Simulation summary

- Ba2O6SrW in R-3, rhombohedral: r2SCAN (remark: doubtful) hole mass (harmonic mean over directions) 3.112 m_e
- Li6In5Al in P3m1: PET-MAD-S 1.6 (machine-learned potential) volume 19 Å³/atom
- Al6GaN8Y in Pm, monoclinic: PET-OMAD-S (machine-learned potential) volume 11 Å³/atom
- C5Hf2Ta3 in R-3m, rhombohedral, +2% (0001) biaxial strain: LDA density of states within about 0.2 eV of the Fermi level 0.287 states/eV per atom
- GeN4Si2 in R3m, rhombohedral, under 7.5 GPa: LDA change in volume -2.397 %
- Hg3S2Se2Zn in Cm, monoclinic: MACE-MPA-0 (machine-learned potential) formation energy -0.3 eV/atom
- argutite (GeO2): RPBE (remark: doubtful: it includes the strain energy of another functional's geometry) formation energy -1.4 eV/atom [expt.: formation enthalpy -580 kJ/mol (tetragonal, 298 K)]
- MgZnO2 in Pm: PBEsol electron effective mass 0.25 m_e
- rammelsbergite (As2Ni) in Pnnm, orthorhombic: r2SCAN volume 16 Å³/atom [expt.: volume 16.29 Å³/atom (diffraction)]
- Ti6CN5 in P2/m: PET-MAD-S 1.6 (machine-learned potential) volume 10 Å³/atom
- TiSiC2 in P3m1, +1.2% biaxial strain in the (0001) plane: PBE energy relative to the unstrained cell 3.889 meV/atom, mean in-plane stress, positive in tension 4.379 GPa
- AlGaN2 in Cm, monoclinic, +2% (001) biaxial strain: PBE volume 11 Å³/atom
- SSeW, sheet, lattice parameters set to TiSSe values: PBEsol mean distance to the nearest neighbour 2.477 Å, height between the outermost atoms 3.135 Å, mean distance from the W site to its 6 nearest neighbours 2.495 Å
- CuAsPCl in P3m1: LDA lowest optical phonon at the zone centre (negative if imaginary) 44.90 cm⁻¹
- beta-Ge3N4 in P63/m: PBE lattice constant a 8.157 Å, lattice constant c 3.124 Å, density 5.054 g/cm³, mean distance to the nearest neighbour 1.860 Å, shortest distance from Ge to another atom 1.858 Å [expt.: a = 8.028, c = 3.077 Å (β); Ge3N4 (hexagonal): density 5.25 g/cm³ (powder, 298 K)]
- Mg6S3SeTe2 in P31m, trigonal: LDA calculated smallest direct gap 1.897 eV